{"formula": "monteponite (CdO)", "case": "at 16 gigapascals", "xc": "DFT-LDA", "average volume per atom [Å³ per atom]": 11.4, "experimental value": "CdO (Fm-3m) at ambient pressure: volume 12.94 Å³/atom (diffraction)"}
{"formula": "Ni3Cu3Sn2", "sg": "Pmm2", "case": "+0.5% equibiaxial strain in (001)", "xc": "MACE-MPA-0 (machine-learned potential)", "average volume per atom [Å³ per atom]": 13.7}
{"formula": "ordered Sc2Se0.5Te2.5", "sg": "Cm", "xc": "rev-vdW-DF2", "average volume per atom [Å³ per atom]": 28.2}
{"formula": "Y2AgGa", "sg": "P4/mmm", "case": "at 6 GPa", "xc": "DFT (PBEsol)", "average volume per atom [Å³ per atom]": 20.9}
{"formula": "RbKAu6S4", "sg": "Cm", "case": "-2.25% strain applied along the [001] axis", "xc": "DFT (PBE)", "average volume per atom [Å³ per atom]": 29.0}
{"formula": "BeBrCl", "sg": "Pbam", "case": "-3% strain applied along the [001] axis", "xc": "PBE+D3(BJ)", "average volume per atom [Å³ per atom]": 24.1}
{"formula": "ordered Hf0.25Zr0.75S2", "sg": "P-4m2", "xc": "PET-MAD-S 1.6 (machine-learned potential)", "average volume per atom [Å³ per atom]": 21.0}
{"formula": "ε-InSe", "sg": "P-6m2", "case": "+2% biaxial strain in the (0001) plane", "xc": "PBE+D3(BJ)", "average volume per atom [Å³ per atom]": 29.7}
{"formula": "BaAlPb", "sg": "P-6m2", "xc": "PET-MAD-S 1.6 (machine-learned potential)", "average volume per atom [Å³ per atom]": 33.8}
{"formula": "ordered NbAs0.375P0.625", "sg": "Cm", "case": "+2% equibiaxial strain in (001)", "xc": "DFT (r2SCAN)", "average volume per atom [Å³ per atom]": 17.0}
{"formula": "Ba4PdO6", "sg": "R-3c", "case": "+1.6% equibiaxial strain in (10-10)", "xc": "MACE-MPA-0 (machine-learned potential)", "average volume per atom [Å³ per atom]": 18.5}
{"formula": "ordered NiGe0.125Si0.875", "sg": "Pm", "xc": "MACE-MPA-0 (machine-learned potential)", "average volume per atom [Å³ per atom]": 12.3}